crystal	space group	system	measured	functional	remark	result
monoclinic Al2Li2SeTe3	C2	-	-	DD-PBE0	-	calculated VBM–CBM gap 3.27 eV
MnNi2	-	(001) film, about 11 Å thick ({100} on the underlying cubic axes), with Fe for the outermost Mn	-	HSE06	-	calculated VBM–CBM gap 0.00 eV
rhombohedral Al6GaP4As3	R3m	neutral As monovacancy (site 2 of 3), 42-site supercell, all Δμ = 0 relative to the elemental phases	-	r2SCAN	-	E_f 4.46 eV
NaCaP	F-43m	(110) surface, 9.5 Å film	-	sX-LDA	-	electron affinity χ 2.75 eV
orthorhombic zinc metagermanate (ZnGeO3)	Pnma	Ag replacing Zn, 1 in every 8 substituted	-	LDA	-	cell spin magnetic moment 1 μB; largest local spin magnetic moment μ_spin 0.422 μB
cubic cadmium polonide (CdPo)	F-43m	neutral Cd on the Po site, calculated in a cell of 32 atoms	-	r2SCAN	doubtful: the moment doesn't fit the electron count, so bands are partly filled on this k-mesh	cell spin magnetic moment 0.593 μB; largest local spin magnetic moment μ_spin 0.061 μB
monoclinic ordered Sn0.1875Si0.8125	Cm	As replacing Si (site 5 of 13), 1 in every 26 substituted	-	r2SCAN	-	a-axis lattice constant 26.02 Å; b 4.026 Å; cell parameter along the c axis 6.918 Å; ⟨d_NN⟩ (dopant site, 4-fold coordination) 2.471 Å; per-atom volume change ΔV/V_0 0.248 %
hexagonal ZrYB4	P6/mmm	-	-	HSE06	-	calculated VBM–CBM gap 0.00 eV
monoclinic MnMo6Te6	C2/m	neutral O interstitial, 26-site supercell, all Δμ = 0 relative to the elemental phases	-	r2SCAN	not the ground state; doubtful: it includes the strain energy of another functional's geometry	E_f -0.22 eV
orthorhombic CoZr2Si(010) slab	Pmc21	15.9 Å thin film	-	HSE06	-	calculated VBM–CBM gap 0.00 eV
AlCoFe4	-	(110)-oriented slab, roughly 8 angstroms thick	-	PBEsol	-	work function φ 4.89 eV
monoclinic PdNiPt10	Cm	-	-	LDA	doubtful: it includes the strain energy of another functional's geometry	ΔE_f 0.05 eV per atom
tetragonal In4Rh(001) slab	P4/mmm	6.0 Å thin film	-	PBEsol	-	surface energy 0.71 J/m^2
monoclinic ordered Ga0.5Al0.5Cl2	P21/c	Se replacing Cl (site 2 of 4), 1 in every 16 substituted	-	mBJ	doubtful	calculated widest DOS gap near the Fermi level E_F 2.045 eV
monoclinic Mo2WS5Te	Cm	two-dimensional crystal, 1 layer thick	-	HSE06+D3(BJ)	-	calculated VBM–CBM gap 2.05 eV
orthorhombic In4Au3Sb2(010) slab	Immm	9.4 Å thin film	-	HSE06	-	calculated VBM–CBM gap 0.00 eV
orthorhombic Zn3Ir2Ca3	Cmcm	-	-	HSE06	-	density of states within about 0.4 eV of the Fermi energy 0.310 states/eV per atom
tetragonal NbGaSr2O6	I4/m	-	band gap = 3.8 eV (powder, diffuse reflectance)	N12	-	calculated min. direct gap 3.405 eV
Hf3SiO8	Immm	-	-	PBEsol	-	Debye temperature from elastic constants 528.2 K
tetragonal CuTiGeSi(100) slab	P4/nmm	10.8 Å thin film	-	LDA	-	work function φ 4.71 eV
NiAuAgIn2	P3m1	neutral Ag interstitial, 30-atom cell	-	r2SCAN	-	density of states within about 0.4 eV of the Fermi energy 0.471 states/eV per atom
rhombohedral Ti2WZr2C5	R3m	Al replacing Zr (site 1 of 2), 1 in every 8 substituted	-	r2SCAN	-	substitution energy 3.13 eV
rhombohedral HfTeH2	R3m	-	-	PBEsol	-	shear modulus (VRH average) 66.15 GPa; Young's modulus (Voigt–Reuss–Hill average) 162.2 GPa; c11 213.7 GPa; c12 51.22 GPa; c13 34.58 GPa; c33 218.8 GPa
trigonal AlGa2Pt2	P-3m1	Si replacing Ga, 1 in every 18 substituted	-	r2SCAN	-	substitution energy 0.48 eV